{"formula": "BNaO4Ti", "sg": "I-4, No. 82", "xc": "HISS", "average volume per atom [Å³/atom]": 13}
{"formula": "ordered Mg0.2Cd0.8O", "sg": "I4/m, No. 87", "xc": "N12", "average volume per atom [Å³/atom]": 12}
{"formula": "niobium gallium carbide (Nb2GaC)", "sg": "R3m, No. 160", "xc": "PET-OMAD-S (machine-learned potential)", "ΔEf [eV/atom]": -0.6}
{"formula": "AlCo2Si", "sg": "Fm-3m, No. 225", "xc": "vdW-DF2", "Debye temperature ΘD from the average sound velocity [K]": 530.5}
{"formula": "Pd2AuAgSn", "sg": "P3m1", "case": "on the lattice of Pd2AuInSn", "xc": "r²SCAN", "ρλ along the c-axis [10⁻¹⁶ Ω m²]": 15.07}
{"formula": "AsNaSe2", "sg": "R-3m, No. 166", "xc": "GGA-PBEsol", "CBM effective mass [m0]": 0.14}
{"formula": "FeInRh2", "sg": "P4/mmm, No. 123", "case": "uniaxial [100] strain of -4.5%", "xc": "AM05", "mean density of states in a window of roughly ±0.2 eV centred on EF [states/eV per atom]": 0.776, "mean Fermi speed [10⁵ m/s]": 2.637, "spin polarisation in the vicinity of the Fermi level [%]": -60.89, "largest atomic spin magnetic moment [Bohr magnetons]": 3.160}
{"formula": "C4F12P2", "sg": "P-1, No. 2", "xc": "r²SCAN+D3(BJ)", "frequency of the lowest Γ-point optical mode (negative values denote imaginary frequencies) [cm^-1]": 17.11}
{"formula": "AlSc2Zn", "sg": "P4/mmm, No. 123", "case": "(110) plane strained biaxially by +1%", "xc": "HSE", "remark": "without LO-TO splitting", "highest phonon wavenumber at q = 0 (without LO–TO splitting) [cm^-1]": 271}
{"formula": "CaINSr", "sg": "P-3m1, No. 164", "xc": "vdW-DF-cx", "calculated band-gap energy [eV]": 2.1}
{"formula": "BCoMn", "sg": "Fmmm, No. 69", "xc": "GGA-PBEsol", "total magnetic moment per atom [μB per atom]": 0.7}
{"formula": "HfIr3Sc2", "sg": "P2/m, No. 10", "xc": "r²SCAN", "mean density of states in a window of roughly ±0.4 eV centred on EF [states/eV per atom]": 0.366}
{"formula": "AuTiZr2", "sg": "P4/mmm, No. 123", "case": "(100) plane strained biaxially by -0.8%", "xc": "optB86b-vdW", "mean density of states in a window of roughly ±0.2 eV centred on EF [states/eV per atom]": 0.861, "mean Fermi speed [10⁵ m/s]": 2.774}
{"formula": "half-Heusler TiCoAs", "sg": "F-43m", "xc": "OFR2", "ΔEf [eV/atom]": -0.9}
{"formula": "WPd2", "sg": "Immm", "xc": "optB88-vdW", "mean density of states in a window of roughly ±0.2 eV centred on EF [states/eV per atom]": 0.597, "mean Fermi speed [10⁵ m/s]": 4.836}
{"formula": "HgMg3S2Se2", "sg": "R3m, No. 160", "xc": "GGA-PBEsol", "average volume per atom [Å³/atom]": 25}
{"formula": "MoReV2", "sg": "F-43m, No. 216", "case": "constrained to the V2MoCr lattice", "xc": "HSE03", "mean density of states in a window of roughly ±0.2 eV centred on EF [states/eV per atom]": 0.365, "mean Fermi speed [10⁵ m/s]": 7.415}
{"formula": "strontium hafnate (SrHfO3)", "sg": "Cmcm, No. 63", "xc": "mBEEF", "average volume per atom [Å³/atom]": 13}
{"formula": "ordered ZnS0.75Te0.25", "sg": "R3m, No. 160", "case": "uniaxial [0001] strain of -3%", "xc": "Stillinger-Weber (force field)", "average volume per atom [Å³/atom]": 22}
{"formula": "ordered ZnS0.8Te0.2", "sg": "R3m, No. 160", "case": "under 3 GPa pressure", "xc": "SevenNet-0+D3(BJ) (machine-learned potential)", "frequency of the lowest Γ-point optical mode (negative values denote imaginary frequencies) [cm^-1]": 22.19}
{"formula": "BLiSe2", "sg": "I-42d, No. 122", "xc": "HSE03", "calculated minimum vertical band gap [eV]": 2.644}
{"formula": "Al2BaIrRh", "sg": "I-4m2, No. 119", "xc": "SG4", "mean density of states in a window of roughly ±0.2 eV centred on EF [states/eV per atom]": 0.272, "arithmetic mean of the Voigt and Reuss shear moduli [GPa]": 42.95, "Young's modulus (Voigt–Reuss–Hill average) [GPa]": 108.8, "C11 [GPa]": 162.5, "C12 [GPa]": 64.59, "C13 [GPa]": 46.14}
{"formula": "L12 Ir3Ti", "xc": "GGA-PBEsol", "mean density of states in a window of roughly ±0.4 eV centred on EF [states/eV per atom]": 0.692, "arithmetic mean of the Voigt and Reuss shear moduli [GPa]": 184.0, "Young's modulus (Voigt–Reuss–Hill average) [GPa]": 465.1, "C11 [GPa]": 478.1, "C12 [GPa]": 253.7, "C44 [GPa]": 256.3}
{"formula": "MgTaN2", "sg": "I41/amd", "xc": "GGA-PBEsol", "remark": "without LO-TO splitting", "highest phonon wavenumber at q = 0 (without LO–TO splitting) [cm^-1]": 590}
{"formula": "Cs2O5P2S", "sg": "Imm2, No. 44", "case": "(001) plane strained biaxially by +2%, remaining dimensions unchanged", "xc": "HSE", "calculated minimum vertical band gap [eV]": 5.533}
{"formula": "ordered Mg0.4Zn0.6Te", "sg": "I-4m2, No. 119", "xc": "r²SCAN+D3(BJ)", "average volume per atom [Å³/atom]": 30}
{"formula": "B4HfTa", "sg": "Immm, No. 71", "xc": "GGA-PBEsol", "calculated band-gap energy [eV]": 0.0}
{"formula": "vanadium (V)", "sg": "Pm-3n, No. 223", "measured": "V (Im-3m): volume 13.89 Å³/atom (diffraction)", "xc": "SCAN", "average volume per atom [Å³/atom]": 13}
{"formula": "PtSe", "sg": "R3m, No. 160", "xc": "SevenNet-0 (machine-learned potential)", "remark": "without LO-TO splitting", "highest phonon wavenumber at q = 0 (without LO–TO splitting) [cm^-1]": 218}
{"formula": "LiNa2S4Ta", "sg": "P-42m, No. 111", "xc": "LDA", "CBM effective mass [m0]": 1.55}
{"formula": "CaGaSc", "sg": "P63/mmc, No. 194", "xc": "LDA", "remark": "doubtful: it includes the strain energy of another functional's geometry", "ΔEf [eV/atom]": -0.4}
{"formula": "ScRuGa", "sg": "Cmcm", "xc": "HSE", "bulk modulus B [GPa]": 96}